PW91 run on L21 Co2FeSi, -0.5% (001) biaxial strain finished: Fermi-surface average of v_F = 2.432 10⁵ m/s, maximum atom-resolved spin moment = 2.636 μ_B [observed: unstrained Co2FeSi (L2_1 full Heusler, Fm-3m): ordered moment 2.6 μB (for Fe, 300 K, XMCD at L2)]
PET-OMAD-S (machine-learned potential) run on CaLa2Sc in P-3m1 finished: minimum optical phonon frequency ω_min at the Γ point (imaginary modes negative) = 23.86 1/cm
Vashishta (force field) run on 4H-CSi, relaxed from P63mc finished: isotropic shear modulus μ (Hill approximation) = 130.8 GPa, modulus of elasticity (Hill average) = 330.2 GPa [observed: Young's modulus 480 GPa (4H, single crystal, 298 K, p-type layer, doubly-clamped beams, resonant beam frequency); CSi (alpha, P63mc): shear modulus 180 GPa (ceramic, 298 K, sintered, nearly fully dense, B and C sintering aids)]
MACE-MPA-0 (machine-learned potential) run on Ru2NiSi6 in Immm finished: isotropic shear modulus μ (Hill approximation) = 41.74 GPa, modulus of elasticity (Hill average) = 116.0 GPa
DFT-PBE run on Mg2O6SiSn in R3, under uniaxial strain of +1.2% in the [0001] direction finished: energy relative to the unstrained structure = 1.034 meV/atom, stress along the uniaxial loading direction (positive for tension) = 2.771 GPa
vdW-DF-C09 run on B2LaO6Sc in R-3, under uniaxial strain of +1.5% in the [11-20] direction (remark: doubtful) finished: hole conductivity effective mass (directional harmonic mean) = 1.748 m_e
DFT-r2SCAN run on TiSe2, sheet, -2% biaxial strain in its plane finished: workfunction = 5.42 eV
DFT-PBEsol run on Cr in Im-3m, at 6 GPa finished: cell parameter a = 2.797 Å, density ρ = 7.892 g/cm³, mean nearest-neighbor separation = 2.422 Å, shortest bond length from Cr to its first coordination sphere = 2.422 Å, longest Cr–X distance (X = first-shell neighbor) = 2.422 Å, relative change in volume ΔV/V_0 = -2.005 % [observed: Cr (Im-3m) at ambient pressure: density 7.14 g/cm³ (288 to 293 K); Cr (α cI2, Im-3m) at ambient pressure: a = 2.884 Å]